{"formula": "Rh3Ge", "sg": "Pm-3m", "xc": "PET-OMat-S (machine-learned potential)", "Hill shear modulus [GPa]": 77.49, "VRH Young's modulus [GPa]": 206.9, "C11 [GPa]": 271.4, "C12 [GPa]": 177.7, "C44 [GPa]": 108.6, "polycrystalline Poisson's ratio ν (Hill average)": 0.335}
{"formula": "linzhiite (FeSi2)", "experiment": "volume 12.88 Å³/atom (diffraction)", "xc": "rVV10", "mean atomic volume [Å3/atom]": 13}
{"formula": "TiHfO4", "sg": "P-421m", "case": "+6.75% shear strain between [100] and [001]", "experiment": "TiHfO4 (orthorhombic, Pbcn): optical gap 3.42 eV (nanostructure, nanocrystalline sputtered film, allowed indirect transition, optical transmission)", "xc": "optB88-vdW", "calculated energy gap [eV]": 2.3}
{"formula": "filled skutterudite Fe4LaP12", "experiment": "volume 14.13 Å³/atom (diffraction)", "xc": "LDA", "mean atomic volume [Å3/atom]": 13}
{"formula": "MnZnO2", "sg": "Pmc21", "xc": "PET-OMat-S (machine-learned potential)", "mean atomic volume [Å3/atom]": 13}
{"formula": "Al4HfC4", "sg": "P-3m1", "xc": "rev-vdW-DF2", "remark": "doubtful: it includes the strain energy of another functional's geometry", "formation energy [eV/atom]": -0.4}
{"formula": "TaZrHf2Se8", "case": "sheet, -1% uniaxial strain in its plane, at right angles to a shortest lattice vector", "xc": "PBEsol", "work function [eV]": 5.1}
{"formula": "Fe3LaSi2", "sg": "P6/mmm", "case": "+1.2% biaxial strain in the (0001) plane", "xc": "PBE", "mean atomic volume [Å3/atom]": 15}